Computed values

When tetragonal TiMn2Cd (space group P4/mmm) is calculated with PBEsol (remark: doubtful), the net magnetic moment μ is 1.0 μ_B/atom.
When Nb2Co7 (space group C2/m) (at 15 GPa) is calculated with PBEsol, the volume is 11 Å³ per atom.
When inverse trirutile Cr2TeO6 (ferromagnetic) is calculated with r2SCAN, the largest local spin magnetic moment μ_spin is 2.854 Bohr magnetons. Experiment gives Cr2TeO6 (P42/mnm) an ordered moment of 2.45 μB (for Cr, at 4.2 K, by neutron diffraction).
We ran MS0 on cubic MgTiCu4 (space group F-43m) and found that its formation energy per atom is -0.1 eV per atom.